First-principles data

With HSE06@PBE, we obtain for the (10-10) surface of 6H-ZnS (space group P63mc) (10.9 Å film) a calculated minimum direct energy gap of 2.143 eV. In the lab, bulk ZnS (6H, P63mc) shows a band gap of 3.84 eV.

With revPBE, we obtain for the TiNiSi (001) surface (space group P4/nmm, No. 129) (18.6 Å thick film) a WF of 3.33 eV.

Calculations on Ga replacing Sn in CsRbSnI$_{6}$ (space group F$\bar{4}$3m, No. 216) (1 of 4 replaced) with PBEsol yield a lattice parameter along the a axis of 11.43 angstrom, a doped-site bond distance d$_{avg}$, averaged over the 6 nearest neighbours of 2.775 angstrom and a relative change in mean atomic volume of -1.863 %.

With revTPSS, we obtain for a 2D sheet of In$_{3}$AlGa$_{2}$Se$_{6}$ a direction-averaged hole mass m$_{h}$ (harmonic mean) of 2.703 mₑ.

Calculations on a 2D sheet of MoSSe (space group P6$_{3}$mc, No. 186) (layer count 1) with PET-MAD-S 1.6+D3(BJ) (machine-learned potential) yield a cleaving energy of 0.45 J m⁻².

Calculations on a neutral Y self-interstitial in Y$_{10}$Ge$_{3}$Si$_{3}$ (space group P$\bar{6}$2m, No. 189) (32-site supercell) with PBE yield a largest atomic shift in the host crystal of 1.014 angstrom.

With PBE, we obtain for a neutral Ga vacancy in a sheet of nickel thiogallate (28-site supercell) (remark: doubtful) a WF of 6.17 eV.

With PBE+D4, we obtain for GaAl$_{4}$Sb$_{5}$ (space group Imm2, No. 44) a formation energy of -0.10 eV atom⁻¹.

Calculations on a 2D sheet of BiSbTe$_{2}$Se (space group R3m, No. 160) (2-layer stack) with PBE+D3(BJ) yield a calculated band gap E$_{g}$ of 0.44 eV.

Calculations on a sheet of Sb2Se3 (space group Pnma) (1 layer) with LDA yield an ionisation energy of 5.22 eV. In experiments on Sb2Se3 (orthorhombic, Pbnm setting, Pnma), the ionisation energy is 5.13 eV ((100) face, XPS valence band edge and secondary electron cut-off).

Calculations on HgCdTe$_{2}$ (space group P$\bar{4}$m2, No. 115) with PET-OMat-S (machine-learned potential) yield a bulk elastic modulus of 33 GPa.

Calculations on the YSc$_{2}$N$_{3}$ (010) surface (space group Immm, No. 71) (9.4 Å thick film) with PBEsol yield an electron affinity χ of 3.32 eV.